Simulation summary

Q: What does DFT (r2SCAN) give for CrMo₂W (P4/mmm)?
A: The σ_abs/V for a small spherical nanoparticle in water at λ = 400–700 nm is 9.1 μm²/μm³ and the σ_abs/V for a small spherical nanoparticle in water at λ = 700–1350 nm is 3.9 μm²/μm³.

Q: What does DFT (r2SCAN) give for Rb₃IO₅ (Cmcm)?
A: The enthalpy of formation is -1.2 eV atom⁻¹.

Task: estimate the DFT (r2SCAN) result for Pt3Bi2S2 (I213).
Answer: average Bader charge of Pt -0.28 e, average Bader charge of Bi 0.86 e and average Bader charge of S -0.44 e

Task: estimate the r²SCAN+U result for CrPO₄ (Pnma).
Answer: absolute difference between majority- and minority-spin VBM energies 0.88 eV and onset of opposite-spin states above the bottom of the conduction band 1.23 eV

Task: estimate the DFT (r2SCAN) result for CdBeSi₂As₄ (I4̄).
Answer: hole eff. mass (ab plane) 0.38 m_0 and hole effective mass along the c axis 0.42 m_0

Task: estimate the DFT (r2SCAN) result for HfTi2AlN (P4/mmm).
Answer: average Bader charge of Hf 1.06 e, average Bader charge of Ti 1.10 e, average Bader charge of Al -1.19 e and average Bader charge of N -2.07 e

Q: What does hybrid DFT (HSE06) give for Ag3AsO4 (P-43n)?
A: The theoretical Eg is 1.2 eV.
When it is measured, the band gap is 1.6 eV (powder).

Task: estimate the DFT (r2SCAN) result for AlY₄Ge₄ (C2/m).
Answer: reflectance dip wavelength 420 nm and reflectance at the dip 45 %

Task: estimate the DFT (r2SCAN) result for Y2ScAs3 (P-3m1).
Answer: density of states at the Fermi level 0.088 per eV per atom

Q: What does hybrid DFT (HSE06) give for CeLiOTe (P4/nmm)?
A: The theoretical Eg^dir is 3.02 eV.

Task: estimate the DFT (r2SCAN) result for Ag₂Nb₄O₁₉Se₄ (P1̄).
Answer: electron band mass 1.40 m_0

Q: What does DFT (r2SCAN) give for CdCa₃N (Pm3̄m)?
A: The mean atomic volume is 24 Å^3/atom.

Q: What does r²SCAN+rVV10 give for spinel MgHo₂Se₄?
A: The bulk modulus K is 60 GPa.

Q: What does DFT (r2SCAN) give for AgY₂Sr (P4mm)?
A: The rigidity modulus is 20.1 GPa, the modulus of elasticity is 50.6 GPa, the Poisson's ratio is 0.26, the calculated density is 4.76 g/cm3, the incompressibility K is 35.1 GPa and the universal anisotropy index (5G_V/GR + KV/KR − 6) is 0.17.

Q: What does r²SCAN+U give for V₂CrKO₇ (P2/c)?
A: The electron band mass is 7.00 m_0.

Q: What does r²SCAN+SOC give for ZnS (P3m1)?
A: The valence-band spin splitting is 0.00 meV and the conduction band spin-splitting energy is 0.00 meV.

Q: What does DFT (r2SCAN) give for GaAuLa (Pnma)?
A: The mean La Bader volume is 22.3 Å3, the mean Au Bader volume is 28.0 Å3 and the mean Ga Bader volume is 19.7 Å3.

Q: What does DFT (r2SCAN) give for Al₉PtSr (P6₃/mmc)?
A: The imaginary part of the dielectric constant due to interband transitions at 3 eV is 20 and the imaginary part of the dielectric constant due to interband transitions at 5 eV is 4.0.

Task: estimate the DFT (r2SCAN) result for Zn₂PtSr (Cmcm).
Answer: hyperbolic bandwidth 0.00 eV and interband ε2 averaged over 800–2500 nm 33

Task: estimate the DFT (r2SCAN) result for In₃Rh₂NiY₃ (P6̄2m).
Answer: enthalpy of formation -0.8 eV atom⁻¹

Q: What does DFT (r2SCAN) give for Ni3Pt (Cmmm)?
A: The enthalpy of formation is -0.1 eV atom⁻¹.

Task: estimate the DFT (r2SCAN) result for CoPu₃ (Cmcm).
Answer: hyperbolic bandwidth 0.00 eV and interband ε2 averaged over 800–2500 nm 58

Q: What does r²SCAN+rVV10 give for (NH₄)₂C₄N₁₂ (C2/m)?
A: The ΔE(VB1–VB2) is 0.74 eV.

Task: estimate the r²SCAN+U result for RuSnMnO₆ (P4₂nm).
Answer: mean Mn Bader volume 6.9 Å3, mean Sn Bader volume 9.7 Å3, mean Ru Bader volume 10.6 Å3 and mean O Bader volume 11.5 Å3

Task: estimate the DFT (r2SCAN) result for Sc2NiIr (P4/mmm).
Answer: density of states at the Fermi energy including spin-orbit interaction 0.53 per eV per atom and cohesive energy Ec including the spin-orbit interaction 5.53 eV atom⁻¹

Q: What does DFT (r2SCAN) give for InAuF₆ (P4₁2₁2)?
A: The theoretical spin-orbit-corrected direct band-gap energy is 2.86 eV.

Q: What does DFT (r2SCAN) give for Ag₈Pd₄Ca (I4/mmm)?
A: The color coordinate L* is 79, the CIE a* is 3, the colour coordinate b* is 4 and the metric chroma C*ab is 5.

Q: What does DFT (r2SCAN) give for Al₂Ni₆Nb₃ (Im3̄m)?
A: The nearest-neighbour Ni–Al distance is 2.36 angstrom and the nearest-neighbour Nb–Ni distance is 2.68 angstrom.

Q: What does DFT (r2SCAN) give for ZnCuNi₂Sc₄ (R3̄m)?
A: The mean atomic volume is 17 Å^3/atom.

Task: estimate the DFT (r2SCAN) result for Ti₆Ca₂O₁₁N₂ (Cm).
Answer: electron m* (∥ b) 0.62 m_0, effective mass of electrons along the crystallographic a axis 2.9 m_0 and electron effective mass perpendicular to the ab plane 42 m_0

Task: estimate the r²SCAN+rVV10 result for ordered GaTe₀.₂₅Se₀.₇₅ (P6₃mc).
Answer: electron band mass 0.16 m_0

Q: What does DFT (r2SCAN) give for ZrCu₂Bi₂O₄Se₂ (I4/mmm)?
A: The nearest-neighbour Zr–O distance is 2.26 angstrom, the nearest-neighbour Bi–O distance is 2.30 angstrom and the nearest-neighbour Cu–Se distance is 2.49 angstrom.